Experiment gives TiC (Fm-3m) a volume of 10.13 Å³/atom (diffraction).
Q: What does vdW-DF-C09 give for rock-salt titanium(IV) carbide [Fm-3m]?
A: The volume is 10 Å³/atom.

Q: What does DFT-LDA give for BaGaSnH [P3m1] (on the lattice of SrGaSnH)?
A: The calculated smallest direct gap is 0.572 eV.

Q: What does GGA-PBEsol give for B2 CdLa (at p = 1 GPa)?
A: The elastic constant C44 is 38.25 GPa and the Poisson's ratio (Hill average) is 0.347.

Experimentally, unstrained Cu2BaS2 (Pnma) has a volume of 19.51 Å³/atom (diffraction).
Q: What does GGA-PBEsol give for ThCr2Si2-type Cu2BaS2 (biaxially strained by +3% in the (001) plane)?
A: The volume is 19 Å³/atom.